Computed values

| crystal | symmetry | system | method | result | experiment |
|---|---|---|---|---|---|
| SnSiGeO6 | P1, #1 | - | r2SCAN meta-GGA | directionally averaged hole effective mass (harmonic mean) 3.742 m₀ | - |
| Ge3Si7 | R3m, #160 | - | rVV10 | directionally averaged hole effective mass (harmonic mean) 0.150 m₀ | - |
| AlInN2 | R3m, #160 | - | DFT (PBEsol) | lowest zone-center optical phonon frequency (negative if imaginary) 139.3 cm-1 | - |
| Ti2SrBaO6 | Amm2, #38 | - | GW (G0W0@PBE) | calculated band gap Eg 3.3 eV | Ba0.5Sr0.5TiO3 (alloy, Pm-3m): optical gap = 3.2 eV (film, spin-coated at 8000 rpm on Si(100), annealed 850 C, reflectance Tauc plot) |
| MnAs | P63/mmc | - | MACE-MPA-0 (machine-learned potential) | atomic volume 17 Å^3/atom | MnAs (Pnma): volume = 16.73 Å³/atom (diffraction) |
| L10 GaTi | P4/mmm, #123 | (001) biaxial strain, ε = -1.2% | DFT (PBE) | calculated band gap Eg 0.0 eV | - |
| ZnBaF4 | R-3m, #166 | - | DFT (PBEsol) | atomic volume 15 Å^3/atom | ZnBaF4 (Cmc21): volume = 14.79 Å³/atom (10 K, diffraction) |
| CoRh7Ru6 | P3m1, #156 | (0001) biaxial strain, ε = +2% | DFT (PBEsol) | N(E) within ~0.4 eV of EF 1.252 states/eV per atom; spin polarization around the Fermi energy -1.37 %; max. atomic spin moment ms 1.564 Bohr magnetons | - |
| GaNaS2 | I4/mcm, #140 | - | r2SCAN meta-GGA | lowest zone-center optical phonon frequency (negative if imaginary) 70.30 cm-1 | - |
| Hg2SeTe | R3m, #160 | at a pressure of 6 GPa | DFT (PBEsol) | volume change -9.641 % | - |
| Cs2TlVO4 | P21/m | - | PBE+U | ΔHf -2.1 eV/atom | - |
| GaInO3 | R3c, #161 | - | rSCAN | calculated band gap Eg 2.1 eV | GaInO3 (β-Ga2O3 type, C2/m): band gap = 3.3 eV (approximate) |